First-principles data

LiRbS in P-6m2
functional: MS2
computed smallest direct gap: 2.911 eV

InAlPBi in P2221, lattice fixed to that of InAlPSb
functional: HSE06
computed smallest direct gap: 0.345 eV

RbHS in P21/m, ε_biax = -0.75% in the (010) plane
functional: r²SCAN+D3(BJ)-ATM
remark: without LO-TO splitting
top zone-centre optical mode: 2660 cm^-1

NiB in Cmcm
functional: PBEsol
remark: without LO-TO splitting
top zone-centre optical mode: 792 cm^-1

InZr3 in Pm-3n
functional: LDA
V/N: 20.9 A^3/atom
lab value: InZr3 (Pm-3m): volume = 22.18 Å³/atom (diffraction)

PtVS3Se in P3m1
functional: rVV10
lattice parameter a: 3.518 Å
c-axis lattice parameter: 11.07 Å
crystal density: 5.892 g/cc
mean nearest-neighbour (NN) spacing: 2.436 Å

Sb4TeSe5 in Cm
functional: rVV10
Voigt–Reuss–Hill shear modulus: 21.88 GPa
E_Hill: 54.91 GPa
Poisson's ratio ν_H in the Hill approximation: 0.255
isotropic aggregate V_P: 3.406 km s⁻¹
isotropic aggregate V_S: 1.954 km s⁻¹
θ_D from the mean sound velocity: 209.7 K

SnZnNa2S4 in I-42m
functional: PBEsol
low-frequency dielectric constant: 7.5

La2AsTe in P4/mmm
functional: HSE06
elastic stiffness coefficient c13: 18.44 GPa
elastic stiffness coefficient c33: 160.4 GPa
elastic stiffness coefficient c44: 23.00 GPa
Poisson's ratio ν_H in the Hill approximation: 0.263
isotropic aggregate V_P: 4.272 km s⁻¹
isotropic aggregate V_S: 2.422 km s⁻¹

Y2Se3 in R-3c
functional: MACE-MPA-0+D3(BJ) (machine-learned potential)
V/N: 28.2 A^3/atom

TiCu5Sb in P4/mmm
functional: PBEsol
lowest optical phonon frequency at Γ (imaginary shown as negative): 77.86 cm^-1

ZnNiMg in Imma
functional: SCAN+rVV10
computed band-gap energy: 0.00 eV